Calculated properties

Within LDA, InAlTe3 (P6_3/mmc) is found to have a volume of 30.3 Å3/atom.

Experiment gives unstrained LaNbO4 (C2/c) a volume of 13.95 Å³/atom (diffraction). t-LaNbO4 (+1.5% biaxial strain in the (001) plane) was studied in MACE-MPA-0 (machine-learned potential), where its volume equals 14.8 Å3/atom.